First-principles data

SiBiSe3 (No. 148), indium substituting for silicon (In_Si), sublattice concentration 1/6
functional: HSE06+D3(BJ)
computed width of the largest electronic gap close to E_F: 0.663 eV
computed HOMO-LUMO energy gap ΔE_HL: 0.000 eV

Na3InP2O8 (No. 12), selenium substituting for oxygen (Se_O) (site 3 of 3), sublattice concentration 1/24
functional: r2SCAN+D3(BJ)-ATM
computed width of the largest electronic gap close to E_F: 3.687 eV
computed HOMO-LUMO energy gap ΔE_HL: 3.687 eV

Hf4S2Se5Te (No. 6)
functional: GW (G0W0 from r2SCAN)
computed width of the largest electronic gap close to E_F: 0.619 eV
computed HOMO-LUMO energy gap ΔE_HL: 0.619 eV

Sc3AuO6 (No. 2), neutral oxygen vacancy (V_O) (next to 4 Sc), supercell of 30 atoms
functional: r2SCAN+D3(BJ)
computed width of the largest electronic gap close to E_F: 1.497 eV
computed HOMO-LUMO energy gap ΔE_HL: 1.497 eV

ilmenite-type zinc metasilicate, nickel substituting for zinc (Ni_Zn), sublattice concentration 1/8
functional: B1WC
computed width of the largest electronic gap close to E_F: 4.696 eV
computed HOMO-LUMO energy gap ΔE_HL: 4.696 eV
net spin magnetization integrated over the cell: 2 Bohr magnetons
highest spin moment of any atom: 1.681 Bohr magnetons

K2SrSnBr6 (No. 146), neutral bromine vacancy (V_Br) (site 2 of 2), supercell of 30 atoms
functional: HSE
computed width of the largest electronic gap close to E_F: 2.226 eV
computed HOMO-LUMO energy gap ΔE_HL: 1.577 eV
net spin magnetization integrated over the cell: 1 Bohr magnetons
highest spin moment of any atom: 0.367 Bohr magnetons

Ga3B2As5 (No. 44), neutral lithium interstitial defect (Li_i), supercell of 70 atoms
functional: HSE
computed width of the largest electronic gap close to E_F: 1.263 eV
computed HOMO-LUMO energy gap ΔE_HL: 0.000 eV

TlSe-type KInS2 (No. 140), mercury substituting for indium (Hg_In), sublattice concentration 1/8
functional: HSE
computed width of the largest electronic gap close to E_F: 3.048 eV
computed HOMO-LUMO energy gap ΔE_HL: 0.000 eV

3R-gallium selenide, vanadium substituting for gallium (site 2 of 2), 25% V-doped
functional: B3LYP
computed width of the largest electronic gap close to E_F: 0.525 eV
computed HOMO-LUMO energy gap ΔE_HL: 0.525 eV
net spin magnetization integrated over the cell: 2 Bohr magnetons
highest spin moment of any atom: 2.084 Bohr magnetons
measured: undoped GaSe (R3m): band gap = 2.0 eV

Si3CGe2 (C2221)
functional: DD-RSH-CAM
computed width of the largest electronic gap close to E_F: 0.764 eV
computed HOMO-LUMO energy gap ΔE_HL: 0.764 eV

Ba3NiO4 (No. 167)
functional: HSE03
computed width of the largest electronic gap close to E_F: 3.236 eV
computed HOMO-LUMO energy gap ΔE_HL: 3.236 eV
highest spin moment of any atom: 1.504 Bohr magnetons

Rb5AuO2Po (P4/mmm), neutral Po vacancy, 36-atom cell
functional: GGA-PBEsol
computed width of the largest electronic gap close to E_F: 0.612 eV
computed HOMO-LUMO energy gap ΔE_HL: 0.107 eV

CsBeCuS2 (No. 67), magnesium substituting for beryllium (Mg_Be), sublattice concentration 1/8
functional: HSE12s+SOC
computed width of the largest electronic gap close to E_F: 3.147 eV
computed HOMO-LUMO energy gap ΔE_HL: 3.147 eV

BaGe3Se4 (No. 6), neutral selenium vacancy (V_Se) (site 2 of 4), supercell of 32 atoms
functional: RS-DDH
computed width of the largest electronic gap close to E_F: 0.663 eV

Cd2GeAs4 (No. 62)
functional: HSE
remark: doubtful: the k-points may have missed a band edge, or a crossing of bands
computed width of the largest electronic gap close to E_F: 0.826 eV
computed HOMO-LUMO energy gap ΔE_HL: 0.826 eV

Ba3SrNb2O9 (P-3m1), Y substituting for Ba (12-fold site), 1 in 9
functional: HSE
computed width of the largest electronic gap close to E_F: 4.346 eV
computed HOMO-LUMO energy gap ΔE_HL: 0.000 eV